Within PET-OMAD-S (machine-learned potential), Nb₄Zr₂C₃ (C2/m) is found to have a formation energy of -0.57 eV atom⁻¹.

Within DFT-PBEsol, MgHg3Te4 (Pm) is found to have a formation energy of -0.30 eV atom⁻¹.

HfZrTaN₃ (P3m1) was studied in r2SCAN+SOC, where its formation energy equals -1.60 eV atom⁻¹.

Within r2SCAN+D3(BJ)-ATM, ordered Ta₀.₄Nb₀.₆P (R-3m) (remark: doubtful: it includes the strain energy of another functional's geometry) is found to have a formation energy of -0.65 eV atom⁻¹.

BaZrS3 (P63/mmc) was studied in DFT-PBEsol, where its formation energy equals -1.84 eV atom⁻¹.

Within DFT-PBE, rhombohedral BaTiO₃ (R3m) is found to have a formation energy of -3.07 eV atom⁻¹. Experimentally, BaTiO3 (P4mm) has a formation enthalpy of -1660 kJ/mol (298 K, Barin's thermochemical tables).

TaMo₃S₈ (Pmm2) was studied in DFT-r2SCAN (remark: doubtful: it includes the strain energy of another functional's geometry), where its formation energy equals -1.03 eV atom⁻¹.

Within WC, RhCo (Pm-3m) (remark: doubtful: it includes the strain energy of another functional's geometry) is found to have a formation energy of 0.21 eV atom⁻¹.

Within MACE-MPA-0 (machine-learned potential), In4Al2NSb5 (P3m1) is found to have a formation energy of -0.02 eV atom⁻¹.

Si2SeCTe5 (P3m1) was studied in rev-vdW-DF2, where its formation energy equals 0.51 eV atom⁻¹.

ordered Mg₀.₅Zn₀.₅Cl₂ (P2/m) was studied in PBEsol+D3, where its formation energy equals -1.71 eV atom⁻¹.

Sr₂CuTeO₆ (Fm-3m) was studied in DFT-PBEsol, where its formation energy equals -1.87 eV atom⁻¹.